{"compound": "tetragonal Ga3P2Bi", "space_group": "I-4m2", "method": "PBE+D3(BJ)", "volume [Å³ per atom]": 24}
{"compound": "cubic CoAl", "space_group": "P2_13", "method": "r2SCAN", "volume [Å³ per atom]": 12}
{"compound": "monoclinic GeSi2N4", "space_group": "Pm", "system": "-1.2% isotropic strain within the (100) plane", "method": "PBE", "mean electron mass [electron masses]": 0.42}
{"compound": "hP12-WB2", "space_group": "P63/mmc", "method": "MACE-MPA-0 (machine-learned potential)", "volume [Å³ per atom]": 9, "measured": "volume = 8.91 Å³/atom (diffraction)"}
{"compound": "trigonal CdHgTe2", "space_group": "P3m1", "method": "RPBE", "volume [Å³ per atom]": 38}
{"compound": "InGa5PAs5", "space_group": "P3m1", "method": "r2SCAN", "calculated band gap [eV]": 0.5}
{"compound": "tetragonal BaSrF4", "space_group": "P4/nmm", "method": "HSE06@PBE", "calculated smallest direct gap [eV]": 8.974}
{"compound": "Cd2SeTe", "space_group": "P-4m2", "method": "PBE", "remark": "doubtful: it includes the strain energy of another functional's geometry", "energy of formation [eV per atom]": -0.5}